Computed values

evGW0@r2SCAN predicts that orthorhombic HfSi3C4 (space group Amm2) (Imm2 order with 42% unlike pairs) has a calculated Eg of 1.56 eV.

HSE06 hybrid DFT gives Hf4TeS (space group P-6m2) (P-6m2 order with 0% unlike pairs) a calculated Eg of 0.00 eV.

PBE0@PBE gives rutile germanium(IV) oxide (-0.5% uniaxial strain along [100]) a calculated Eg of 4.20 eV. Experimentally, unstrained GeO2 (rutile, P42/mnm) has a band gap of 4.6 eV (single crystal, spectroscopic ellipsometry).

HSE06 hybrid DFT predicts that tetragonal SrPd2Sn2 (space group P4/nmm) has a calculated Eg of 0.00 eV.

HSE06+D3 gives cinnabar-type mercury monoxide (+1.5% biaxial strain in the (10-10) plane, other dimensions held) a calculated Eg of 2.77 eV. In the lab, unstrained HgO (Pnma) shows a band gap of 2.2 eV.

HSE06 hybrid DFT predicts that tetragonal Pt6InSb (space group P4/mmm) (on the lattice of Ni6InSb) has a calculated Eg of 0.00 eV.

HSE06+D3(BJ) predicts that orthorhombic TiBi4 (space group Ibam) has a calculated Eg of 0.00 eV.

LMBJ gives monoclinic Ba4Zn2PNAs2 (space group Pm) (-1% biaxial strain in the (001) plane) a calculated Eg of 1.11 eV.